Compound & Space group & Case & Functional & Remark & Result & observed \\
\hline
β-Ga$_{2}$Se$_{3}$ & Cc & mercury-for-gallium substitution (site 2 of 2), 1/20 substitution & DFT-HSE06 & - & computed largest energy gap near the Fermi level 1.518 eV; net spin magnetisation per cell 1 Bohr magnetons; maximum atom-resolved spin moment 0.314 Bohr magnetons & undoped Ga2Se3 (β, Cc): band gap = 1.96 eV (300 K, indirect, electroabsorption) \\
Cu$_{2}$InAlO$_{4}$ & Imm2 & germanium-for-indium substitution, 1/4 substitution & DFT-r2SCAN & - & computed largest energy gap near the Fermi level 0.587 eV; computed highest occupied to lowest unoccupied eigenvalue gap 0.000 eV & - \\
LiCaUF8 & I-4 & - & SOGGA11-X & doubtful & computed largest energy gap near the Fermi level 6.702 eV & - \\
MgHg$_{2}$Te$_{3}$ & Imm2 & zinc-for-magnesium substitution, 1/5 substitution & HSEsol & - & computed largest energy gap near the Fermi level 0.828 eV; computed highest occupied to lowest unoccupied eigenvalue gap 0.828 eV & - \\
NaScAs2O7 & C2 & Sn substituting for As, 25% Sn & DD-RSH-CAM & doubtful & computed largest energy gap near the Fermi level 5.415 eV & - \\
La$_{3}$NTe$_{3}$ & C2/m & phosphorus-for-tellurium substitution (next to 5 La and 1 Te), 5.56% P doping & revM11 & - & computed largest energy gap near the Fermi level 5.772 eV; computed highest occupied to lowest unoccupied eigenvalue gap 5.772 eV; net spin magnetisation per cell 1 Bohr magnetons; maximum atom-resolved spin moment 0.241 Bohr magnetons & - \\
Na$_{2}$CaPbCl$_{6}$ & R3 & selenium-for-chlorine substitution (site 2 of 2), 1/18 substitution & r²SCAN+rVV10 & - & computed largest energy gap near the Fermi level 3.053 eV; computed highest occupied to lowest unoccupied eigenvalue gap 0.869 eV & - \\
CdSnO$_{2}$ & Pmm2 & neutral cadmium on the tin site (site 1 of 2), 24-atom supercell & mBEEF & - & computed largest energy gap near the Fermi level 0.497 eV & - \\
Ag$_{4}$CdGe$_{2}$S$_{7}$ & Cc & gallium-for-germanium substitution (site 1 of 2), 1/4 substitution & AK13 & - & computed largest energy gap near the Fermi level 1.746 eV; computed highest occupied to lowest unoccupied eigenvalue gap 0.000 eV & - \\
Cd$_{4}$Zn$_{2}$STe$_{5}$ & P1 & aluminum-for-zinc substitution (site 1 of 2), 1/6 substitution & DFT-HSE06 & - & computed largest energy gap near the Fermi level 1.335 eV; computed highest occupied to lowest unoccupied eigenvalue gap 0.000 eV & - \\
ordered Cd$_{0.25}$Zn$_{0.75}$O & Pmm2 & - & AM05 & - & computed largest energy gap near the Fermi level 0.284 eV; computed highest occupied to lowest unoccupied eigenvalue gap 0.284 eV & Cd0.25Zn0.75O (alloy, P63mc): band gap = 2.46 eV (film, near-band-edge luminescence) \\
In$_{3}$Ga$_{3}$S$_{2}$Te$_{4}$ & Cm & lead-for-gallium substitution (site 2 of 3), 1/9 substitution & DFT (LDA) & - & computed largest energy gap near the Fermi level 0.446 eV; computed highest occupied to lowest unoccupied eigenvalue gap 0.000 eV & - \\
Zn7Se6Te & Imm2 & - & DFT-HSE06 & - & computed largest energy gap near the Fermi level 1.908 eV; computed highest occupied to lowest unoccupied eigenvalue gap 1.908 eV & - \\
RbTlZn$_{2}$Sb$_{2}$ & P-3m1 & neutral rubidium monovacancy, 24-atom supercell & DFT-HSE06 & - & computed largest energy gap near the Fermi level 1.023 eV; computed highest occupied to lowest unoccupied eigenvalue gap 0.000 eV & - \\
CaV$_{2}$O$_{5}$ & Pmmn & scandium-for-vanadium substitution, 1/8 substitution & BEEF-vdW & doubtful: the moment doesn't fit the electron count, so bands are partly filled on this k-mesh & computed largest energy gap near the Fermi level 1.341 eV; computed highest occupied to lowest unoccupied eigenvalue gap 0.000 eV & - \\
powellite (CaMoO$_{4}$) & - & cobalt-for-molybdenum substitution, 1/4 substitution & r²SCAN+rVV10 & - & computed largest energy gap near the Fermi level 1.022 eV; computed highest occupied to lowest unoccupied eigenvalue gap 0.601 eV & undoped CaMoO4 (tetragonal scheelite, I41/a): band gap = 4.5 eV (single crystal, optical absorption) \\